Calculated properties

1. Cd₄Se₂STe (No. 6): PBEsol cell volume per atom 28.5 Å³ per atom
2. L11 PtAg (R-3m): EAM (force field) cell volume per atom 15.3 Å³ per atom
3. B19 MoIr: PET-MAD-S 1.6 (machine-learned potential) cell volume per atom 14.8 Å³ per atom [expt.: volume = 14.64 Å³/atom (diffraction)]
4. hcp ruthenium (No. 194): EAM (force field) cell volume per atom 13.6 Å³ per atom [expt.: volume = 13.55 Å³/atom (diffraction)]
5. Sn₃Se₂S₄ (No. 2): MACE-MPA-0+D3(BJ) (machine-learned potential) cell volume per atom 23.2 Å³ per atom
6. Zr₂Au (No. 139): PBE cell volume per atom 21.3 Å³ per atom [expt.: volume = 20.52 Å³/atom (diffraction)]
7. barium zinc oxysulfide (BaZnOS) (No. 63): LDA cell volume per atom 18.6 Å³ per atom [expt.: volume = 19.47 Å³/atom (240 K, diffraction)]
8. ZnO (F-43m): LDA cell volume per atom 11.5 Å³ per atom [expt.: ZnO (P63mc): volume = 11.90 Å³/atom (293 K, diffraction)]